MACE-MPA-0 (machine-learned potential) gives TaTe4 (P4/mcc) a mean atomic volume of 30 A^3/atom. Measurements on TaTe4 (P4cc) find a volume of 28.89 Å³/atom (diffraction).